Q: What does r2SCAN give for wolframite indium niobate?
A: The lattice parameter a is 4.862 angstrom, the unit cell dimension b is 5.804 angstrom, the c-axis lattice parameter is 5.158 angstrom, the calculated density is 6.201 g/cm3, the mean distance to the closest neighbouring atom is 1.956 angstrom and the β (conventional cell) is 91.03 deg.
In the lab, it shows a = 4.836, b = 5.771, c = 5.144 Å (powder X-ray diffraction, on the paper's own axes).

Task: estimate the r2SCAN result for ordered Cd0.4Zn0.6S0.8Te0.2 (space group R3m) (remark: without LO-TO splitting).
Answer: highest optical phonon frequency at Γ 334 cm⁻¹

Q: What does r²SCAN+SOC give for trigonal BaSi2 (space group P-3m1)?
A: The mean density of states in a window of roughly ±0.2 eV centred on EF is 0.278 states/eV per atom and the average electron speed at the Fermi level is 5.675 10⁵ m/s.

Q: What does WC give for cubic gallium(III) nitride (under +1.2% shear between [110] and [001])?
A: The calculated band gap is 1.55 eV.
When unstrained GaN (cubic, F-43m) is measured, the band gap is 3.3 eV.